crystal, symmetry, case, functional, remark, result, measured
BeIn5O8, F-43m, -, MACE-MPA-0 (machine-learned potential), -, formation energy -1.66 eV/atom, -
CrN4Ta4W3, "I4mm, tetragonal", "biaxial ε_∥ = -1.5%, (001) plane", HISS, doubtful, strain energy per atom 13.12 meV per atom, -
Al2B2P3Sb, R3m, -, r²SCAN, -, directionally averaged hole effective mass (harmonic mean) 0.294 m₀, -
Hf3O9Pb2Sn, "Cmmm, orthorhombic", -, GW (G0W0@r²SCAN), -, calculated minimum vertical band gap 2.891 eV; 50th-percentile optical transition energy 6.691 eV, -
Ag2GeHgO4, "Ama2, orthorhombic", -, r²SCAN, -, calculated density 7.490 g cm⁻³; mean nearest-neighbour distance 1.948 Å; unit-cell edge length a 7.123 Å; unit-cell parameter b 7.260 Å; c lattice constant 9.483 Å, -
LaNiNb2O7Cl, P4/mmm, -, r²SCAN, -, volume 14.7 Å^3/atom, -
ordered Ge0.6Sn0.4Se0.2Te0.8, "Imm2, orthorhombic", "biaxial ε_∥ = +2%, (001) plane", SOGGA, -, volume 27.4 Å^3/atom, -
Zr2TeSe, Pmc21, -, PBEsol, -, DOS within ~0.4 eV of E_F 0.439 states/eV per atom, -
Mg2SnSe4, Fd-3m, +1.6% biaxial strain in the (001) plane, PBEsol, -, strain energy per atom 2.087 meV per atom; average in-plane stress (σ_xx + σ_yy)/2 (tensile > 0) 0.896 GPa, -
Au2S4W, "I-42m, tetragonal", -, r²SCAN+rVV10, -, volume 23.3 Å^3/atom, -
GaIr2Mn, "P4/mmm, tetragonal", ferromagnetic alignment, LDA, -, DOS within ~0.4 eV of E_F 0.460 states/eV per atom; largest local magnetic moment (spin contribution) 3.283 μB, -
Cs2O2Sn, "P-1, triclinic", -, r²SCAN0, -, calculated band-gap energy 3.18 eV, -
Ba3SSe2, "Immm, orthorhombic", +3% [001]/[100] shear strain, vdW-DF-C09, doubtful, electron effective mass 0.39 m₀, -
MoTi, "P4/nmm, tetragonal", fixed MoW cell, HSE06, -, DOS within ~0.2 eV of E_F 1.029 states/eV per atom; average Fermi velocity 4.223 10⁵ m/s, -
CaCl5Ti, "C2/c, monoclinic", -, r²SCAN, -, volume 26.8 Å^3/atom, -
SnGe2O6, P-31m, -, TPSS, -, electron effective mass 0.18 m₀, -
K2Na2PoTe, P4/nmm, -, HSE06, -, calculated band-gap energy 2.16 eV, -
A15 Cr3Ru, "Pm-3n, cubic", -, GAM, -, volume 12.2 Å^3/atom, -
LaPtSn2Si, I4mm, -, OFR2, -, volume 22.6 Å^3/atom, -
TiSb (titanium monoantimonide), "P2_13, cubic", -, r²SCAN, -, formation energy -0.54 eV/atom, "TiSb (P63/mmc): formation enthalpy = -126.6 kJ/mol (powder, 298 K, high-temperature direct synthesis calorimetry)"
Sr3GeO, Pnma, "+2.4% uniaxial strain along [010], other dimensions held", HSE06, "doubtful: the k-mesh, or the interpolation on it, may be too coarse", calculated band-gap energy 0.78 eV, -
Al3Ru3TaTi, "Pmm2, orthorhombic", -, WC, -, DOS within ~0.2 eV of E_F 0.668 states/eV per atom, -
Al3As2CuSe2, "P-4m2, tetragonal", -, r²SCAN, -, Debye characteristic temperature from elastic data 351.9 K, -
CsCl-type RuTi, -, uniaxially strained by -1% along [111], PBEsol, -, volume 14.1 Å^3/atom, unstrained RuTi (Pm-3m): volume = 14.42 Å³/atom (diffraction)